DFT results

DFT-PBE gives WMoO6 (Pmm2) (+1.5% biaxial strain in the (010) plane) a longest distance from Mo to its first shell of neighbours of 1.939 Å and a strain normal to the (010) plane of -0.526 %.
HSE06@PBE predicts that monoclinic ordered AlTa₀.₅Nb₀.₅O₄ (Cm) has a computed band gap of 5.6 eV.
revPBE predicts that gamma-Fe (remark: not the ground state) has a density of states within about 0.2 eV of the Fermi level of 1.428 states/eV per atom, a mean Fermi velocity of 3.809 10⁵ m/s, a spin polarisation near the Fermi level of 17.13 % and a largest spin moment on one atom of 1.081 μB. Experiment gives it an ordered moment of 0.7 μB (γ (fcc), for Fe, approximate, metastable γ-Fe at low temperature).
DFT-PBE predicts that orthorhombic ordered Nb₀.₂₅Ta₀.₇₅Si (Pmmm) (P = 10 GPa) has a density of states within about 0.2 eV of the Fermi level of 0.397 states/eV per atom.
DFT-PBEsol predicts that Pb3Ge3WO12 (R3) (-1% biaxial strain in the (0001) plane) (remark: doubtful) has an electron effective mass of 2.59 m_e.
DFT-PBE predicts that triclinic Ba₂LaRuO₆ (P1̄) (P = 5 GPa) has a magnetic moment of 0.3 μB/atom.
SevenNet-l3i5 (machine-learned potential) gives trigonal Hf₃Nb₃Al₆C₁₀ (P3̄m1) a lowest optical phonon at the zone centre (negative if imaginary) of 39.00 cm⁻¹.
rVV10 predicts that trigonal NbSnTe₄ (P3m1) ((0001) biaxial strain, ε∥ = +1.5%, ε⊥ = 0) has a mean distance to the nearest neighbour of 2.940 Å, a shortest distance from Te to its first shell of neighbours of 2.894 Å and a longest distance from Te to its first shell of neighbours of 2.989 Å.
DFT-PBE gives MgZnSe2 (P3m1) a density of 4.069 g/cm³, a mean distance to the nearest neighbour of 2.521 Å, a lattice constant a of 4.144 Å, a lattice constant c of 13.59 Å and a mean distance from the Se site to its 4 nearest neighbours of 2.542 Å.
DFT (LDA) predicts that rhombohedral KLuS₂ (R3̄m) ((101̄0)-plane biaxial strain: +3%) has a volume of 24 Å³/atom. As measured, unstrained KLuS2 (R-3m) has a volume of 24.61 Å³/atom (301 K, diffraction).
DFT-PBEsol gives L10 NiFe an elastic constant C12 of 45.36 GPa, an elastic constant C13 of 163.4 GPa, an elastic constant C33 of 336.5 GPa, an elastic constant C44 of 142.9 GPa, a largest spin moment on one atom of 2.535 μB and a Poisson's ratio (Hill average) of 0.288. Measurements on NiFe (alloy, Fm-3m) find an ordered moment of 2.6 μB (for Fe, neutron diffuse scattering).
PET-OMat-S (machine-learned potential) predicts that SnSi7 (Pm) (+0.5% biaxial strain in the (001) plane) has an energy relative to the unstrained cell of 0.587 meV/atom and a mean in-plane stress, positive in tension of 0.849 GPa.
MS2 predicts that trigonal Fe₃CoNi₂ (P3m1) has a density of states within about 0.2 eV of the Fermi level of 0.813 states/eV per atom, a spin polarisation near the Fermi level of -26.02 % and a largest spin moment on one atom of 2.494 μB.
DFT (LDA) gives orthorhombic Ta₃CrO₈ (Immm) (remark: doubtful: it includes the strain energy of another functional's geometry) a formation energy of -3.1 eV/atom.
DFT-PBE gives Zr4Sb5P3 (Pm) a density of states within about 0.4 eV of the Fermi level of 0.266 states/eV per atom.
DFT (LDA) predicts that CdZn5Se6 (P3m1) has an elastic constant C33 of 131.1 GPa and an elastic constant C44 of 22.07 GPa.
DFT-PBEsol predicts that K3ZnCl5 (I4/mcm) has an electron effective mass of 0.44 m_e.
DFT-PBE predicts that rhombohedral Bi₂AlFeO₆ (R3) (remark: doubtful) has an electron effective mass of 8.00 m_e.
DFT-PBEsol gives trigonal NbWTe₄ (P3̄m1) (remark: doubtful) a density of states within about 0.4 eV of the Fermi level of 0.453 states/eV per atom.
CHGNet 0.3.0 (machine-learned potential) gives orthorhombic AgCu₃O₂ (Cmce) a volume of 14 Å³/atom.
DFT-PBEsol gives rhombohedral ordered Na₀.₅Li₀.₅TaSe₃ (R32) a density of 6.324 g/cm³, a mean distance to the nearest neighbour of 2.555 Å, a lattice constant a of 6.844 Å, a lattice constant c of 16.81 Å and a mean distance from the Se site to its first shell of neighbours of 2.542 Å.
DFT-PBE predicts that tetragonal NiRu (P4/mmm) has an elastic constant C33 of 325.0 GPa, an elastic constant C44 of 172.8 GPa, a Poisson's ratio (Hill average) of 0.301, a longitudinal speed of sound in a polycrystal of 6.229 km/s, a transverse speed of sound in a polycrystal of 3.326 km/s and an elastic Debye temperature of 477.8 K.
PET-OMat-S (machine-learned potential) predicts that hexagonal ordered Na₀.₅Li₀.₅BaAs (P6̄2m) has a volume of 30 Å³/atom.
DFT (LDA) predicts that 2H-WSe2 (P63/mmc) has a computed band gap of 0.9 eV. Experimentally, it has a band gap of 1.2 eV (layer-type).
DFT-PBEsol gives Cu2InGaO4 (P-3m1) (remark: doubtful) a hole mass (harmonic mean over directions) of 2.850 m_e.
DFT-PBE predicts that cubic ordered Ge₀.₁₂₅Si₀.₈₇₅ (P4̄3m) has a lattice constant a of 5.500 Å, a density of 2.687 g/cm³ and a mean distance to the nearest neighbour of 2.377 Å.
PBE+U predicts that monoclinic BaGdBr₅ (C2/c) has a lattice constant a of 5.920 Å, a lattice constant b of 20.51 Å, a lattice constant c of 7.296 Å and a β of the conventional cell of 93.60 °.
DFT-PBEsol gives NaLiVO2 (Pm) a magnetic moment of 0.0 μB/atom.
DFT-r2SCAN gives monoclinic W₃TiSi₅ (Cm) a formation energy of -0.3 eV/atom.
DFT-PBE gives Ge2SSe (R-3m) a volume of 21 Å³/atom.
SevenNet-0 (machine-learned potential) predicts that trigonal Ag₅InAsO₆ (P312) ((0001)-plane biaxial strain: +1.5%) has a volume of 14 Å³/atom.
LAK predicts that Co2PtAl2 (I4/mmm) (on the lattice of Co2CuAl2) has a computed band gap of 0.0 eV.